First-principles data

crystal	symmetry	functional	volume per atom [Å3/atom]	experiment
orthorhombic Cl3CsSn	#62	PET-OMAD-S+D3(BJ) (machine-learned potential)	29.0	Cl3CsSn (Pm-3m): volume = 33.35 Å³/atom (diffraction)